Calculated properties

Task: estimate the r2SCAN result for Au$_{3}$Cu$_{3}$Ga$_{2}$ (Pmmm, no. 47).
Answer: elastic Debye temperature 170.5 K

Q: What does r2SCAN give for SrCaIn2Al2Te8 (P422)?
A: The elastic Debye temperature is 174.3 K.

Q: What does PBEsol give for InAl$_{4}$NSb$_{4}$ (I$\bar{4}$, no. 82) (P = 1 GPa)?
A: The elastic Debye temperature is 291.1 K.

Task: estimate the PBEsol result for zinc silicon nitride (R3m, no. 160).
Answer: elastic Debye temperature 668.9 K

Task: estimate the PBEsol result for MgNb$_{3}$Ir$_{2}$NiIn$_{2}$ (Amm2, no. 38).
Answer: elastic Debye temperature 347.5 K

Task: estimate the LDA result for β-MoGe2 (I4/mmm).
Answer: elastic Debye temperature 537.2 K

Task: estimate the PBEsol result for full-Heusler ZrCo2Ga (Fm-3m).
Answer: elastic Debye temperature 418.8 K

Q: What does MACE-MPA-0 (machine-learned potential) give for RhIn3 (Pnma)?
A: The elastic Debye temperature is 224.0 K.

Q: What does PBEsol give for Ba$_{2}$LaNbO$_{6}$ (C2/m, no. 12)?
A: The elastic Debye temperature is 347.4 K.

Task: estimate the r2SCAN result for KZnInCl$_{6}$ (P312, no. 149).
Answer: elastic Debye temperature 194.2 K

Task: estimate the WC result for VAg3 (Pm-3m).
Answer: elastic Debye temperature 241.8 K

Q: What does PBEsol give for Nb$_{2}$MoCu (P4/mmm, no. 123)?
A: The elastic Debye temperature is 372.8 K.

Q: What does MACE-MPA-0 (machine-learned potential) give for PuPb (Cmmm, no. 65)?
A: The elastic Debye temperature is 154.2 K.

Q: What does PBEsol give for La$_{2}$CoAlO$_{6}$ (R$\bar{3}$, no. 148)?
A: The elastic Debye temperature is 441.3 K.

Task: estimate the PBEsol result for RbInBiH (P3m1, no. 156) (lattice fixed to that of RbGaBiH).
Answer: elastic Debye temperature 168.2 K

Q: What does PBEsol give for MgWMn2B4 (Pmmm)?
A: The elastic Debye temperature is 654.4 K.

Q: What does PBEsol give for Ga$_{4}$PAsSb$_{2}$ (Amm2, no. 38)?
A: The elastic Debye temperature is 294.8 K.

Task: estimate the PET-MAD-S 1.6 (machine-learned potential) result for PdSi (Pm-3m) (at 3 GPa).
Answer: elastic Debye temperature 277.2 K

Task: estimate the SevenNet-l3i5 (machine-learned potential) result for AlIn$_{2}$N$_{2}$P (Imm2, no. 44).
Answer: elastic Debye temperature 348.1 K

Task: estimate the MACE-MPA-0 (machine-learned potential) result for WIr$_{2}$Co (P4/mmm, no. 123).
Answer: elastic Debye temperature 455.3 K

Task: estimate the r2SCAN result for CsAcTe$_{2}$ (P6$_{3}$/mmc, no. 194).
Answer: elastic Debye temperature 143.3 K

Task: estimate the PBEsol result for KIrSe$_{2}$ (P$\bar{3}$m1, no. 164).
Answer: elastic Debye temperature 257.2 K

Task: estimate the PET-OMat-S (machine-learned potential) result for Pt$_{5}$NiSb (P4/mmm, no. 123).
Answer: elastic Debye temperature 257.3 K

Q: What does r2SCAN+rVV10 give for rocksalt stannous selenide (Fm$\bar{3}$m, no. 225) (rock-salt (B1) input geometry)?
A: The elastic Debye temperature is 257.9 K.
As measured, SnSe (Pnma) has a Debye temperature of 189 K (polycrystal, calorimetric, T^3 term of the low-temperature heat capacity).